According to r²SCAN, tetragonal Ba2CuH6 (space group I4/mmm) has a mass density of 4.755 g/cm^3, a mean distance to the closest neighbouring atom of 2.118 angstrom, a length of lattice vector a of 4.020 angstrom, a unit cell dimension c of 14.88 angstrom and an average H-site bond length (first coordination sphere) of 2.606 angstrom.

At the PET-OMat-S (machine-learned potential) level, trigonal AuAgPd2In2 (space group P3m1) (+3% isotropic strain within the (0001) plane) shows an atomic volume of 19 Å³/atom.

At the HSE06 level, orthorhombic Ru4Co2PtNi (space group Amm2) (remark: doubtful: the cell isn't fully relaxed) shows a net magnetic moment μ of 1.3 μB per atom.

In the lab, C30H18 (C2/c) shows a = 22.535, b = 5.356, c = 16.749 Å (173.15 K, X-ray diffraction, on the paper's own axes). According to HSE06+D3, monoclinic C30H18 (space group C2/c) (under 6 GPa pressure) has a length of lattice vector a of 20.46 angstrom, a lattice parameter b of 4.964 angstrom, a unit cell dimension c of 15.48 angstrom, a mass density of 1.602 g/cm^3, a mean distance to the closest neighbouring atom of 1.142 angstrom and a shortest H–neighbor distance in the first coordination shell of 1.076 angstrom.

At the LDA level, monoclinic WTaMoRu5 (space group Cm) shows a theoretical band-gap energy of 0.0 eV.

According to LDA, BaZrN2 (space group I-42d) has a hole eff. mass (directional harmonic avg.) of 0.891 m₀.

According to PBEsol, tetragonal ScSb2O4Cl (space group P4/mmm) has a theoretical band-gap energy of 0.9 eV.

At the PET-OMAD-S (machine-learned potential) level, orthorhombic Ga6AlNSb6 (space group Imm2) shows an atomic volume of 25 Å³/atom.

According to MACE-MPA-0 (machine-learned potential), SbN3 (space group R3) has a minimum optical phonon frequency ω_min at the Γ point (imaginary modes negative) of 201.9 cm-1.

According to AM05, trigonal V4Mo3Ru2 (space group P-3m1) (under 2 GPa pressure) has a DOS near E_F (about ±0.2 eV) of 0.695 states/eV per atom.

According to PBEsol+DMFT, FeNi8Ag2 (space group C2/m) has a theoretical band-gap energy of 0.0 eV.

According to HSE06, Mo3Ru4Ti (space group I4/mmm) has a B_0 of 281 GPa.

At the r²SCAN level, hexagonal Ni3N (space group P6_322) (+0.5% axial strain in the [1-100] direction) shows a mean transverse strain ε_trans of -0.173 %.

At the LDA level, trigonal Ga5Al3TeSe7 (space group P3m1) (-0.75% isotropic strain within the (0001) plane) (remark: doubtful) shows a CBM effective mass of 0.15 m₀.

According to r²SCAN, GaInCr2O8 (space group P-3m1) has an atomic volume of 15 Å³/atom.

According to PBEsol, orthorhombic FePd6Ni2 (space group Fmmm) has a longest Pd–neighbour distance in the first coordination sphere of 2.791 angstrom.

According to r²SCAN+D3(BJ), trigonal InGa7Te3Se5 (space group P3m1) has a hole eff. mass (directional harmonic avg.) of 0.332 m₀.

At the r²SCAN level, Ti4CdAg (space group Pmmn) shows a formation energy per atom of -0.1 eV atom⁻¹.

At the r²SCAN level, Ti5Co4Ag (space group P4/mmm) shows a DOS near E_F (about ±0.2 eV) of 0.624 states/eV per atom, a spin polarization around the Fermi energy of 54.97 % and a largest atomic spin magnetic moment of 1.238 μB.

At the rVV10 level, cubic Kr (space group Fm-3m) (under 1 GPa pressure) shows an atomic volume of 37 Å³/atom.

At the PBEsol level, B20 PtAl (space group P2_13) shows a DOS near E_F (about ±0.2 eV) of 0.207 states/eV per atom.

According to TM, trigonal RuPt3Ni4Ge4 (space group P3m1) (remark: doubtful: it includes the strain energy of another functional's geometry) has a formation energy per atom of -0.3 eV atom⁻¹.

At the WC level, monoclinic WHf3S4Se4 (space group Cm) (Cm site ordering, fraction of unlike pairs = 33%) shows a DOS near E_F (about ±0.4 eV) of 0.238 states/eV per atom.

According to PBEsol, tetragonal Tl2SCl4Br2 (space group I4/mmm) (at the lattice parameters of Cs2SCl4Br2) has a hole eff. mass (directional harmonic avg.) of 1.925 m₀.

At the PBEsol level, monoclinic Cs2UO2Cl4 (space group C2/m) (+1.5% isotropic strain within the (001) plane) shows a static dielectric constant κ of 7.

According to PBEsol, LiYbTe2 (space group R-3m) has a B_0 of 37 GPa.

At the EAM (force field) level, hexagonal MoPd7 (space group P-6m2) shows a shear modulus (VRH average) of 40.70 GPa, a polycrystalline Young's modulus (Hill) of 113.2 GPa, a C11 of 234.4 GPa, a C12 of 155.4 GPa, a C13 of 120.1 GPa and a C33 of 284.3 GPa.

According to PBEsol, trigonal Cu2CrGaO4 (space group P-3m1) (up-up-down spin configuration) has a net magnetic moment μ of 0.1 μB per atom.

According to HSE06, rhombohedral TiPt2S3Se3 (space group R3) has a theoretical band-gap energy of 1.5 eV.

According to PBEsol+DMFT, ZrCoSi (space group Pnma) has a largest persistent d-electron local moment in the paramagnet of 0.165 μB, a maximum equal-time d-shell moment of 1.415 μB and a m*/m_band of 1.214.

At the GW (G0W0 from r²SCAN) level, HgZn5Se2Te4 (space group P3m1) shows a theoretical minimum direct energy gap of 0.796 eV.

At the LDA level, monoclinic Li2Ga2O3Te (space group C2) shows a hole eff. mass (directional harmonic avg.) of 1.394 m₀.